r2SCAN+rVV10 gives FeIrO4 in I41md a volume of 10 Å³ per atom. r2SCAN+rVV10 gives CsDyW2O8 in P2/c a volume of 16 Å³ per atom. HSE06 predicts that CuZnGaSe3 in Cm has a volume of 23 Å³ per atom. r2SCAN predicts that CaCdSi2As4 in I-4 has a volume of 25 Å³ per atom. r2SCAN gives Rb3AuSi4 in Pmmn a volume of 32 Å³ per atom. r2SCANh gives CaY2Te4 in P2/m a volume of 35 Å³ per atom. r2SCAN+rVV10 predicts that SiSe2 in I-42d has a volume of 26 Å³ per atom. Experiment gives SiSe2 (Ibam) a volume of 28.25 Å³/atom (diffraction). r2SCAN gives Sc4Al2O in I4/mmm a volume of 19 Å³ per atom. r2SCAN gives Al2SeO6 in P42/mnm a volume of 9 Å³ per atom. PBEsol gives Y2Si3O3N4 in P-421m a volume of 12 Å³ per atom. r2SCAN gives double perovskite Ba2YNbO6 a volume of 15 Å³ per atom. In the lab, it shows a volume of 14.99 Å³/atom (diffraction). r2SCAN predicts that FeCo5 in Cmmm has a volume of 11 Å³ per atom. r2SCAN predicts that Bi12CoIn3O28 in C2 has a volume of 14 Å³ per atom. r2SCAN predicts that SrYScTe4 in Pnma has a volume of 33 Å³ per atom. r2SCAN+rVV10 gives CdAu2GeTe2S2 in C2 a volume of 26 Å³ per atom. HSE06 gives Ga4GeC4 in P63mc a volume of 12 Å³ per atom. r2SCAN0 gives ordered Hf0.875Zr0.125O2 in I-4m2 a volume of 11 Å³ per atom. r2SCAN predicts that K4ZnAs2 in R-3m has a volume of 36 Å³ per atom. In the lab, it shows a volume of 36.67 Å³/atom (293 K, diffraction). r2SCAN predicts that MgPt2Ga2 in P-3m1 has a volume of 17 Å³ per atom. r2SCAN gives Ca2Zn2As3 in C2/m a volume of 22 Å³ per atom. r2SCAN gives Hf2GeN in P63/mmc a volume of 15 Å³ per atom. r2SCANh predicts that ZnAlSbTe in R3m has a volume of 29 Å³ per atom. r2SCAN gives Hf3Ga2Sb in Pbcm a volume of 19 Å³ per atom. r2SCAN predicts that Sc2Ti in I4/mmm (no spin) has a volume of 22 Å³ per atom. r2SCAN predicts that LiGdTe2 in P3m1 has a volume of 32 Å³ per atom. r2SCANh predicts that Pb8Zr7SnO24 in Pm-3m has a volume of 14 Å³ per atom. r2SCAN+rVV10 predicts that V3Se4 in C2/m has a volume of 19 Å³ per atom. In the lab, V3Se4 (C2/m) shows a volume of 18.24 Å³/atom (diffraction). r2SCAN gives NaLa2IrO6 in P21/c a volume of 13 Å³ per atom. In the lab, it shows a volume of 13.35 Å³/atom (diffraction). r2SCAN+U gives low-temperature orthorhombic La2NiO4 a volume of 14 Å³ per atom. In experiments on La2NiO4 (Cmce), the volume is 13.47 Å³/atom (diffraction). r2SCAN+rVV10 predicts that CaLa5S8 in I-4 has a volume of 23 Å³ per atom. r2SCAN gives CuMg2GaSe4 in I-4 a volume of 24 Å³ per atom. r2SCAN+U+rVV10 gives triclinic NiV2O6 a volume of 11 Å³ per atom. Measurements on it find a volume of 10.88 Å³/atom (diffraction).